Computed values

| compound | space group | case | method | remark | net magnetic moment μ [Bohr magnetons per atom] | observed |
|---|---|---|---|---|---|---|
| Ir2CoAl3 | P4/mmm | - | LDA | - | 0.00 | - |
| V$_2$Zn$_3$ intermetallic | P$\bar{1}$, No. 2 | - | r2SCAN | - | 0.22 | - |
| KCoO$_2$ (potassium cobalt oxide) | P4/nmm, No. 129 | biaxially strained by +2% in the (001) plane | r2SCAN+rVV10 | not the ground state | 1.00 | - |
| IrWO$_4$ (iridium tungsten oxide) | I4$_1$md, No. 109 | - | r2SCAN | doubtful | 0.17 | - |
| BaMn$_2$Sb$_2$ (barium manganese antimonide) | Fmmm, No. 69 | - | LDA | - | 1.34 | - |
| EuAuGe | P-6m2 | - | optB86b-vdW+U | - | 2.33 | - |
| MnRh$_2$Al$_3$ intermetallic | P4/mmm, No. 123 | +1.5% biaxial strain in (001), no Poisson relaxation | LDA (VWN) | - | 0.36 | - |
| CoIrPt$_4$ intermetallic | C2/m, No. 12 | - | SOGGA11 | - | 0.51 | - |
| Ba$_2$Co$_2$F$_2$OSe$_2$ | I4/mmm, No. 139 | - | HSE06 | - | 0.67 | - |
| AgAuCa$_2$Co$_2$Ge$_4$ | C222, No. 21 | - | HSE12s | not the ground state | 0.41 | - |
| vanadium(IV) selenide | Pbca, No. 61 | in the unit cell of HfSe$_2$ | PBEsol | - | 0.33 | - |
| GdGa$_3$O$_6$ (gadolinium gallium oxide) | R3, No. 146 | -2.4% strain applied along the [0001] axis | LDA+U | - | 0.70 | - |
| CaRuNiO$_6$ (calcium ruthenium nickel oxide) | P312, No. 149 | - | SCAN+rVV10 | - | 0.22 | - |
| BaCoO$_6$Si | P312, No. 149 | - | HSE12s | not the ground state | 0.33 | - |
| MnRu$_2$Bi intermetallic | Fm$\bar{3}$m, No. 225 | - | r2SCAN+rVV10 | - | 1.04 | - |
| As$_2$CuMg$_2$O$_8$ | P$\bar{1}$, No. 2 | - | PBEsol | - | 0.08 | - |
| HfZrMn$_4$ intermetallic | F$\bar{4}$3m, No. 216 | +0.5% strain applied along the [110] axis | TM | - | 0.51 | - |
| NiPtCuAl intermetallic | Pmmm, No. 47 | in the unit cell of AgPtCuAl | HSE06 | - | 0.21 | - |
| MnAl | Pm-3m | -1% biaxial strain in the (111) plane | LDA | - | 0.89 | - |
| B2 iron monoaluminide | - | - | r2SCAN | - | 0.40 | - |
| 2H-vanadium(IV) telluride | P6$_3$/mmc, No. 194 | in the unit cell of MoTe$_2$ | LDA | - | 0.23 | - |
| MgDyAlPb$_2$ intermetallic | P3m1, No. 156 | - | PBEsol | - | 0.92 | - |
| Ag$_2$MnZrSe$_4$ (silver manganese zirconium selenide) | Fmm2, No. 42 | - | PBEsol | - | 0.00 | - |
| Ce2O2Se | P-3m1 | on the lattice of Ce2O2S | r2SCAN | doubtful: the cell isn't fully relaxed | 0.40 | - |
| Heusler Co$_2$GaMn | Fm$\bar{3}$m, No. 225 | - | r2SCAN+rVV10 | - | 1.09 | saturation moment per atom 0.975 μB (L2_1 full Heusler, single crystal, 50 K, vibrating sample magnetometry) |
| CaRhCoP$_2$ (calcium rhodium cobalt phosphide) | I$\bar{4}$m2, No. 119 | [110]–[001] shear strain: +3% | HSE06 | doubtful: the cells may differ in a second way, such as a distortion that only some of them made, so their differences needn't come from the stated change | 0.32 | - |
| ZrV$_3$Ru$_4$ intermetallic | P4/mmm, No. 123 | - | OFR2 | - | 0.28 | - |
| MnAu$_2$Ga intermetallic | Fm$\bar{3}$m, No. 225 | - | SCAN+rVV10 | - | 1.04 | - |
| TiCrSn2O8 | Immm | - | optB88-vdW+U | - | 0.17 | - |
| Ti$_2$CuPdAl$_2$ intermetallic | C2/m, No. 12 | in the unit cell of Zr$_2$CuPdAl$_2$ | PBEsol | - | 0.37 | - |
| Mo$_2$Mn$_3$Si (molybdenum manganese silicide) | R$\bar{3}$m, No. 166 | in the unit cell of Nb$_2$Mn$_3$Si | r2SCAN+rVV10 | - | 0.96 | - |
| MgV$_2$Rh$_3$ intermetallic | P4/mmm, No. 123 | in the unit cell of MgTi$_2$Rh$_3$ | HSE06 | - | 0.52 | - |